DFT results

| crystal | space group | method | remark | formation energy [eV/atom] | lab value |
|---|---|---|---|---|---|
| cubic LaGa₂ | Fd3̄m, no. 227 | AM05 | - | -0.64 | LaGa2 (P6/mmm): formation enthalpy -207 kJ/mol, or -0.7151 eV/atom (298.15 K, liquid gallium solution calorimetry) |
| trigonal CdZn₇S₇Se | P3m1, no. 156 | optB88-vdW | doubtful: it includes the strain energy of another functional's geometry | -0.90 | - |
| tetragonal AuAlTe₂ | I4̄2d, no. 122 | MACE-MPA-0 (machine-learned potential) | - | -0.32 | - |
| hexagonal LiGaSi | P6₃/mmc, no. 194 | PBEsol | - | -0.08 | - |